{"formula": "GeAs4Te7", "sg": "P-3m1", "xc": "GW (G0W0@r2SCAN)", "calculated VBM–CBM gap [eV]": 0.30}
{"formula": "Ga₂SiO₅", "sg": "P1̄, triclinic", "xc": "an optimally tuned hybrid (PBE-based)", "optimally tuned αSR [%]": 31.0, "spread of the WF selected for tuning [Å²]": 0.87}
{"formula": "Hg₂UO₄", "sg": "P2/m, monoclinic", "xc": "r2SCAN+rVV10", "electron effective mass in the lightest direction [m_e]": 2.55, "electron effective mass in the heaviest direction [m_e]": 9.65, "electron effective mass for density of states calculations [m_e]": 5.40, "vertical energy gap from the conduction band edge to the next band up [eV]": 0.23, "minimum CB to CB+1 separation ΔE_min around the CBM [eV]": 0.12, "effective hole mass mh* along the direction of smallest mass [m_e]": 0.95}
{"formula": "Zn₄AlPS₄", "sg": "Imm2, orthorhombic", "xc": "r2SCAN", "VB1–VB2 splitting at the VBM [eV]": 0.16, "min[E_CB2(k) − E_CB1(k)] for k near the CBM [eV]": 0.69, "closest approach in energy of the top valence band to the next lower band around the VBM [eV]": 0.06}
{"formula": "BiTa₂S₄", "sg": "R3̄m, rhombohedral", "xc": "linear response in PBEsol", "electron-phonon mass enhancement parameter λ": 0.70}
{"formula": "PdCu₄Al₂", "sg": "R3̄m, rhombohedral", "xc": "r2SCAN", "E_f [eV/atom]": -0.33}
{"formula": "ThAsS", "sg": "P4/nmm", "xc": "r2SCAN", "magnetization M [Bohr magnetons per atom]": 0.00}
{"formula": "LaBe₂Al", "sg": "R3̄m, rhombohedral", "xc": "r2SCAN", "volume [A^3/atom]": 18.4}
{"formula": "BaLuTe₂", "sg": "R3̄m, rhombohedral", "xc": "r2SCAN+rVV10", "spectral width of the hyperbolic region [eV]": 0.00, "CIELAB chroma C*ab": 24, "L*": 38, "red–green coordinate a*": 7, "colour coordinate b*": -23, "minimum principal-axis plasma energy ħω_p,min [eV]": 3.71}
{"formula": "Li2CaPH", "sg": "P4/mmm", "xc": "r2SCAN", "magnetization M [Bohr magnetons per atom]": 0.00}
{"formula": "CsBaBi", "sg": "P63/mmc", "case": "temperature: 300", "xc": "Boltzmann equation in PET-MAD, on a structure that the potential relaxed and DFT didn't", "MLIP-BTE ⟨κ_lat⟩ at 300 K [W/m-K]": 1.15, "maximum directional lattice thermal conductivity κ_lat at T = 300 K (BTE with MLIP force constants) [W/m-K]": 1.25, "lowest directional lattice thermal conductivity at 300 K from the Boltzmann transport equation with a machine-learning interatomic potential [W/m-K]": 1.11, "ratio of largest to smallest principal lattice thermal conductivity at 300 K from the phonon Boltzmann equation with a machine-learnt potential": 1.12, "isotropic average of κl at 300 K in the absence of isotopic disorder (MLFF-based Boltzmann transport calculation) [W/m-K]": 1.15, "average fractional linewidth Γ/ω at T = 300 K from the phonon BTE with an ML potential [%]": 2.4}
{"formula": "Li₂Mg₄O₅", "sg": "P3̄m1, trigonal", "xc": "HSE06", "calculated smallest valence-to-conduction band separation at the same k-point [eV]": 6.57, "density [g/cm3]": 3.26, "ΔE vs. competing phases [meV/atom]": 19}
{"formula": "Sr3Tl2Br2", "sg": "I4/mmm", "xc": "r2SCAN+rVV10, from the Fermi surface", "mean free-carrier plasma frequency ωpl [eV]": 3.90}
{"formula": "ZnZrNI₃", "sg": "Pmmn, orthorhombic", "xc": "r2SCAN+rVV10", "remark": "or more", "electron effective mass in the heaviest direction [m_e]": 50, "largest principal effective mass of holes [m_e]": 50}
{"formula": "KCuZrTe3", "sg": "Cmcm", "case": "temperature: 300", "xc": "scattering in proportion to the density of states in r2SCAN with spin-orbit coupling", "S (undoped, T = 300 K, τ⁻¹ ∝ DOS) [μV K⁻¹]": 52}
{"formula": "NaNiCuP2", "sg": "I-4m2", "xc": "r2SCAN", "magnetization M [Bohr magnetons per atom]": 0.00}
{"formula": "LiMg₂Ga₃", "sg": "Cmmm, orthorhombic", "xc": "r2SCAN", "spectral width of the hyperbolic region [eV]": 0.00, "CIELAB chroma C*ab": 2, "L*": 87, "red–green coordinate a*": 2, "colour coordinate b*": 0.00, "minimum principal-axis plasma energy ħω_p,min [eV]": 8.31}
{"formula": "Li₂CoO₃", "sg": "Immm, orthorhombic", "xc": "r2SCAN+U", "volume [A^3/atom]": 7.9}
{"formula": "gold dioxide (AuO₂)", "sg": "P4₂/mnm, tetragonal", "xc": "PBEsol", "magnetization M [Bohr magnetons per atom]": 0.00}
{"formula": "Pt₈Si", "sg": "Cmmm, orthorhombic", "case": "wavelength: 633, thickness: 10", "xc": "PBEsol", "minimum principal-axis plasma energy ħω_p,min [eV]": 4.24, "ωp,mid/ωp,max (principal values)": 0.96, "optical reflectivity at a wavelength of 633 nm [%]": 71, "quasi-static Q_LSPR (−ε1/ε2) at 633 nm": 0.76, "L*": 85, "red–green coordinate a*": 1}
{"formula": "TlSbO3", "sg": "Fd-3m", "xc": "r2SCAN+rVV10", "volume [A^3/atom]": 14.8, "experimental value": "TlSbO3 (P6322): volume 17.40 Å³/atom (diffraction)"}
{"formula": "Na₂Sr₆N₃", "sg": "R3̄m, rhombohedral", "xc": "r2SCAN", "E_f [eV/atom]": -0.56}
{"formula": "LiRuGa₂", "sg": "Fm3̄m, cubic", "xc": "PBEsol with the coupling to phonons", "linear specific heat coefficient [mJ/(mol K²)]": 6.45}
{"formula": "SrPdH₂", "sg": "P4/mmm, tetragonal", "xc": "PBEsol", "ω_log [meV]": 39.0, "clean-limit London penetration depth [nm]": 39, "intrinsic coherence length ξ0 [nm]": 8015, "λ⟨ω²⟩ [meV²]": 1786}